How well do first-principles methods describe CaGaGeH (P3m1)?

Lattice constant a. In the lab it is 4.151 Å (diffraction). Calculations give 4.114 Å with DFT-r2SCAN, 4.102 Å with DFT-PBEsol and 4.165 Å with DFT-PBE.

Volume. Experiment gives 17.90 Å³/atom (diffraction). Calculations give 16.81 Å³/atom with revPBE+D3(BJ), 16.98 Å³/atom with DFT-PBEsol, 17.22 Å³/atom with r2SCAN+rVV10, 17.23 Å³/atom with r2SCAN+D3(BJ), 17.71 Å³/atom with DFT-HSE06, 16.93 Å³/atom with PET-OMAD-S (machine-learned potential), 17.02 Å³/atom with SevenNet-0+D3(BJ) (machine-learned potential), 17.49 Å³/atom with DFT-r2SCAN, 17.91 Å³/atom with DFT-PBE, 16.43 Å³/atom with DFT (LDA), 17.84 Å³/atom with PET-OMat-S (machine-learned potential), 17.96 Å³/atom with PW91, 17.58 Å³/atom with PBE0 and 17.95 Å³/atom with SevenNet-l3i5 (machine-learned potential).

Lattice constant c. Measurements give 4.8 Å (diffraction). Calculations give 4.656 Å with DFT-PBEsol, 4.81 Å with DFT-PBE and 4.774 Å with DFT-r2SCAN.